| compound | space group | system | functional | calculated band gap [eV] | measured |
|---|---|---|---|---|---|
| SrMgHfPt2 intermetallic | F222, no. 22 | - | r²SCAN | 0.00 | - |
| AuSn | P-6m2 | on the lattice of AuAl | HSE06 | 0.00 | unstrained AuSn (B8_1, P63/mmc): band gap = 0 eV (a metal, no gap) |
| rock-salt InSe | Fm-3m, no. 225 | +3% uniaxial strain along [001], other dimensions held | HSE06 | 0.00 | unstrained InSe (layered bulk crystal, polytype not specified, R3m): band gap = 1.35 eV (optical transmission) |
| Zr3N2 | R-3m | +2.4% uniaxial strain along [1-100] | HSE06 | 0.00 | - |